BiSbSe3 (space group P2_1/m); GGA-PBEsol; lowest optical phonon at the zone centre (negative if imaginary): 29.74 cm⁻¹
chromium aluminum boride (Cr8Al3B) (space group P422); PBEsol+DMFT; largest lasting moment of a d shell in the paramagnet: 0.347 μB; largest instantaneous moment of a d shell: 2.048 μB; mass enhancement of the quasiparticles: 1.389
Co2Al2Si (space group P-3m1), +2% uniaxial strain along [0001], other dimensions held; DFT-LDA; density of states within about 0.2 eV of the Fermi level: 0.592 states/eV per atom; energy relative to the unstrained cell: 4.589 meV/atom; uniaxial stress, positive in tension: 5.912 GPa
tantalum tungsten molybdenum nitride (Ta2WMoN4) (space group P3m1); DFT-LDA (remark: doubtful: it includes the strain energy of another functional's geometry); formation energy: -1.07 eV per atom
Li2AcInSe3S (space group Cm); PET-OMat-S+D3(BJ) (machine-learned potential); bulk modulus: 51 GPa
MgCdGe2P4 (space group I-4); r²SCAN; static dielectric constant: 11.8
ScPt2Cd intermetallic (space group Fmmm); HSE; calculated band gap: 0.00 eV
platinum sulfide (Pt3S) (space group Cmcm); MACE-MPA-0 (machine-learned potential) (remark: doubtful: it relaxed to a cell whose proportions differ from the given one's by over 8%); shear modulus (Hill average): 30.60 GPa; Young's modulus (Hill average): 85.64 GPa; Poisson's ratio (Hill average): 0.399; longitudinal speed of sound in a polycrystal: 3.430 km/s; transverse speed of sound in a polycrystal: 1.405 km/s; elastic Debye temperature: 185.9 K
palladium platinum germanide (PdPtGe) (space group F-43m); PBEsol+DMFT; calculated band gap: 0.00 eV
TiNbAl (space group P63/mmc), +3.6% shear strain between [11-20] and [1-100]; GGA-PBEsol; calculated band gap: 0.00 eV
Ti3Zr intermetallic (space group P-6m2); DFT-LDA; density of states within about 0.2 eV of the Fermi level: 1.103 states/eV per atom; mean Fermi velocity: 2.211 10⁵ m/s
indium phosphide (InP) (space group P4_2/mnm); r²SCAN; bulk modulus: 63 GPa; vs measured: InP (F-43m): bulk modulus = 71 GPa (from measured elastic constants)
Li5H4F (space group R-3m); r²SCAN (remark: without LO-TO splitting); highest zone-center phonon: 1150 cm⁻¹
L10 VPt, ε_[001] = +2%, uniaxial; MEAM (force field) (remark: without LO-TO splitting); highest zone-center phonon: 256 cm⁻¹
CaZn4Se5 (space group I-4m2); GGA-PBEsol (remark: without LO-TO splitting); highest zone-center phonon: 282 cm⁻¹
lanthanum zinc silver germanide (La2ZnAgGe2) (space group P-6m2); r²SCAN+SOC; density of states within about 0.2 eV of the Fermi level: 0.781 states/eV per atom
iron hafnium antimonide (FeHfSb2) (space group P-3m1); GGA-PBEsol; volume: 20.0 Å³ per atom
Cs2KRbCa4Sb4 (space group I4mm), -1.5% [100] uniaxial strain, lateral dimensions fixed; MACE-MPA-0 (machine-learned potential); energy relative to the unstrained cell: 1.166 meV/atom; uniaxial stress, positive in tension: -0.618 GPa
palladium germanide (PdGe) (space group P2_13); optB88-vdW; volume: 16.9 Å³ per atom; vs measured: PdGe (Pnma): volume = 15.75 Å³/atom (diffraction)
niobium tungsten ruthenium carbide (Nb2W2RuC5) (space group P3m1); HSE; calculated band gap: 0.00 eV
CuSiAsSe (space group R3m); r²SCAN; density: 4.934 g/cm³; mean distance to the nearest neighbour: 2.302 Å; lattice constant a: 3.871 Å; lattice constant c: 19.10 Å; mean distance from the Si site to its 4 nearest neighbours: 2.397 Å
Ga4AlP3As2 (space group Imm2); DFT-LDA; formation energy: -0.41 eV per atom
IF3 (space group Cmc2_1); DSH (remark: doubtful: the cell's symmetry or starting geometry may have kept it from a lower structure); calculated band gap: 5.04 eV
BaZnOTe (space group P63mc); r²SCAN; calculated smallest direct gap: 2.518 eV